Simulation summary

compound	space group	case	functional	remark	result	experimental value
Te-I	-	-	DFT (r2SCAN)	doubtful: it relaxed to a cell whose proportions differ from the given one's by over 8%	second-order elastic constant C33 60.48 GPa; second-order elastic constant C44 24.12 GPa; ν_VRH 0.218; isotropic aggregate VP 2.317 km/s; transverse sound velocity vt of the polycrystalline aggregate 1.391 km/s; Debye temperature ΘD from the average sound velocity 138.6 K	C33 = 71.7 GPa (single crystal), C44 = 31.4 GPa (trigonal, adiabatic), Poisson's ratio = 0.33 (hexagonal), longitudinal speed of sound = 2610 m/s, or 2.61 km/s, transverse speed of sound = 1.41 km/s (polycrystal, 98% dense, ultrasonic pulse-echo), Debye temperature = 153 K (low temperature limit)
HfSnS4	P-3m1	-	r2SCAN+rVV10	-	second-order elastic constant C33 33.34 GPa; second-order elastic constant C44 9.75 GPa; ν_VRH 0.228	-
matlockite PbFCl	P4/nmm	-	DFT-LDA	-	second-order elastic constant C33 86.65 GPa; second-order elastic constant C44 22.92 GPa; ν_VRH 0.343; isotropic aggregate VP 3.617 km/s; transverse sound velocity vt of the polycrystalline aggregate 1.770 km/s; Debye temperature ΘD from the average sound velocity 221.8 K	-
CdI2-type SnSe2	-	-	PBE+D3(BJ)	-	second-order elastic constant C33 31.36 GPa; second-order elastic constant C44 10.93 GPa; ν_VRH 0.261	-
Pb2SeTe	R-3m	-	optB88-vdW	-	second-order elastic constant C33 65.66 GPa; second-order elastic constant C44 42.47 GPa; ν_VRH 0.259; isotropic aggregate VP 3.191 km/s; transverse sound velocity vt of the polycrystalline aggregate 1.819 km/s; Debye temperature ΘD from the average sound velocity 189.1 K	-
ordered Hf0.5Zr0.5O2	I-4m2	-	DFT (r2SCAN)	-	second-order elastic constant C33 232.4 GPa; second-order elastic constant C44 24.28 GPa; ν_VRH 0.389; isotropic aggregate VP 6.214 km/s; transverse sound velocity vt of the polycrystalline aggregate 2.646 km/s; Debye temperature ΘD from the average sound velocity 367.8 K	-
SnHfO4	P-421m	-	DFT (PBEsol)	-	second-order elastic constant C33 407.4 GPa; second-order elastic constant C44 96.28 GPa; ν_VRH 0.302	-
BN	P-6m2	-	rev-vdW-DF2	-	second-order elastic constant C33 36.11 GPa; second-order elastic constant C44 6.21 GPa	-
KTlCl2	P-3m1	-	DFT (PBEsol)	-	second-order elastic constant C33 37.99 GPa; second-order elastic constant C44 12.64 GPa; ν_VRH 0.325; isotropic aggregate VP 2.731 km/s; transverse sound velocity vt of the polycrystalline aggregate 1.391 km/s; Debye temperature ΘD from the average sound velocity 147.5 K	-
wurtzite GaAs	P63mc	-	DFT (PBEsol)	-	second-order elastic constant C33 152.1 GPa; second-order elastic constant C44 33.20 GPa; ν_VRH 0.257; empirical Vickers hardness estimate 6.190 GPa; isotropic aggregate VP 4.901 km/s; transverse sound velocity vt of the polycrystalline aggregate 2.803 km/s	GaAs (F-43m): Poisson's ratio = 0.24, microindentation hardness = 7.21 GPa, longitudinal speed of sound = 5.2 km/s (293 K), transverse speed of sound = 3.35 km/s (300 K)
Y2AlN3	P63mc	-	DFT (PBEsol)	-	second-order elastic constant C33 144.6 GPa; second-order elastic constant C44 53.29 GPa	-
Cr3Ge2	P-6m2	-	DFT (r2SCAN)	-	second-order elastic constant C33 365.1 GPa; second-order elastic constant C44 62.64 GPa; ν_VRH 0.328; isotropic aggregate VP 6.316 km/s; transverse sound velocity vt of the polycrystalline aggregate 3.196 km/s; Debye temperature ΘD from the average sound velocity 445.9 K	-
wurtzite InP	P63mc	-	DFT (PBEsol)	-	second-order elastic constant C33 130.0 GPa; second-order elastic constant C44 26.46 GPa; ν_VRH 0.293; empirical Vickers hardness estimate 4.822 GPa; isotropic aggregate VP 4.785 km/s; transverse sound velocity vt of the polycrystalline aggregate 2.587 km/s	InP (F-43m): Poisson's ratio = 0.36, longitudinal speed of sound = 5.13 km/s, transverse speed of sound = 3.1 km/s; InP (zincblende, F-43m): Knoop hardness = 535 kgf/mm² (300 K)
BaAgAs	P63/mmc	-	DFT (r2SCAN)	-	second-order elastic constant C33 70.85 GPa; second-order elastic constant C44 28.97 GPa; ν_VRH 0.234; isotropic aggregate VP 3.856 km/s; transverse sound velocity vt of the polycrystalline aggregate 2.273 km/s; Debye temperature ΘD from the average sound velocity 246.9 K	-
Cd2SnSe3	P-3m1	-	DFT (PBE)	-	second-order elastic constant C33 83.96 GPa; second-order elastic constant C44 27.12 GPa; ν_VRH 0.309; isotropic aggregate VP 3.725 km/s; transverse sound velocity vt of the polycrystalline aggregate 1.959 km/s; Debye temperature ΘD from the average sound velocity 223.2 K	-
WC-type NbN	P-6m2	-	PBE+D3(BJ)-ATM	-	second-order elastic constant C33 792.1 GPa; second-order elastic constant C44 229.4 GPa	-
3R-CuInO2	-	-	PBE+D3(BJ)	-	second-order elastic constant C33 305.1 GPa; second-order elastic constant C44 11.99 GPa	-
In4TeSeS2	P3m1	-	PBE+D3(BJ)	-	second-order elastic constant C33 37.23 GPa; second-order elastic constant C44 10.06 GPa	-
ordered AlP0.5As0.5	P-4m2	-	PBE+D4	-	second-order elastic constant C33 118.8 GPa; second-order elastic constant C44 57.08 GPa; ν_VRH 0.272; empirical Vickers hardness estimate 6.601 GPa; isotropic aggregate VP 6.712 km/s; transverse sound velocity vt of the polycrystalline aggregate 3.758 km/s	-
NaBiO3	R3c	on the lattice of NaNbO3	DFT (PBEsol)	-	second-order elastic constant C33 192.5 GPa; second-order elastic constant C44 65.94 GPa; ν_VRH 0.338; isotropic aggregate VP 5.481 km/s; transverse sound velocity vt of the polycrystalline aggregate 2.711 km/s; Debye temperature ΘD from the average sound velocity 396.6 K	-
2H-Si	-	-	DFT (r2SCAN)	-	second-order elastic constant C33 226.3 GPa; second-order elastic constant C44 53.36 GPa; ν_VRH 0.218; empirical Vickers hardness estimate 10.17 GPa; isotropic aggregate VP 8.985 km/s; transverse sound velocity vt of the polycrystalline aggregate 5.395 km/s	Si (Fd-3m): longitudinal speed of sound = 9 km/s (anisotropic), transverse speed of sound = 5.4 km/s; Si (cubic, Fd-3m): Knoop hardness = 1150 kgf/mm² (298 K); Si (phase not stated): Poisson's ratio = 0.22 (isotropic average)
ordered Sc0.6In0.4N	I4/mmm	-	DFT (PBE)	-	second-order elastic constant C33 292.7 GPa; second-order elastic constant C44 135.1 GPa	-
K2PdF4	P4/mmm	-	DFT (PBEsol)	-	second-order elastic constant C33 41.61 GPa; second-order elastic constant C44 11.47 GPa; ν_VRH 0.268; isotropic aggregate VP 3.470 km/s; transverse sound velocity vt of the polycrystalline aggregate 1.955 km/s; Debye temperature ΘD from the average sound velocity 246.7 K	-
wurtzite AgBr	-	-	DFT (PBEsol)	-	second-order elastic constant C33 42.32 GPa; second-order elastic constant C44 3.41 GPa; ν_VRH 0.449; transverse sound velocity vt of the polycrystalline aggregate 0.844 km/s; Debye temperature ΘD from the average sound velocity 93.32 K	AgBr (Fm-3m): Poisson's ratio = 0.401 (treated as isotropic solid), Debye temperature = 144 K (298 K, calorimetric, room temperature fit)
C14 Laves phase CaLi2	-	-	DFT (PBEsol)	-	second-order elastic constant C33 30.47 GPa; second-order elastic constant C44 7.44 GPa; ν_VRH 0.279; isotropic aggregate VP 4.991 km/s; transverse sound velocity vt of the polycrystalline aggregate 2.765 km/s; Debye temperature ΘD from the average sound velocity 305.1 K	-
wurtzite AlSb	P63mc	-	DFT (PBE)	-	second-order elastic constant C33 104.5 GPa; second-order elastic constant C44 22.99 GPa; ν_VRH 0.261; empirical Vickers hardness estimate 4.255 GPa; isotropic aggregate VP 4.617 km/s; transverse sound velocity vt of the polycrystalline aggregate 2.627 km/s	AlSb (F-43m): Poisson's ratio = 0.26 (polycrystal, 298 K), Knoop hardness = 4 GPa, longitudinal speed of sound = 4.85 km/s (298 K), transverse speed of sound = 2.84 km/s
Sr2SnNbO6	P4/mmm	-	DFT (PBE)	-	second-order elastic constant C33 242.5 GPa; second-order elastic constant C44 61.56 GPa	-
CdZn2SeTe2	P3m1	-	DFT (PBE)	-	second-order elastic constant C33 81.95 GPa; second-order elastic constant C44 15.88 GPa; ν_VRH 0.313; isotropic aggregate VP 3.531 km/s; transverse sound velocity vt of the polycrystalline aggregate 1.842 km/s; Debye temperature ΘD from the average sound velocity 197.5 K	-
Nb2Mo2O11	R-3m	-	PBE+D3(BJ)	-	second-order elastic constant C33 34.32 GPa; second-order elastic constant C44 20.97 GPa; ν_VRH 0.259	-
ordered Si0.5Ge0.5	P3m1	-	DFT (PBEsol)	-	second-order elastic constant C33 182.8 GPa; second-order elastic constant C44 46.92 GPa	-
HfSSe	P3m1	-	rev-vdW-DF2	-	second-order elastic constant C33 42.25 GPa; second-order elastic constant C44 11.88 GPa	-
Sr2PbTiO6	P4/mmm	-	DFT (PBE)	-	second-order elastic constant C33 251.4 GPa; second-order elastic constant C44 65.49 GPa; ν_VRH 0.261; isotropic aggregate VP 6.121 km/s; transverse sound velocity vt of the polycrystalline aggregate 3.481 km/s; Debye temperature ΘD from the average sound velocity 478.2 K	-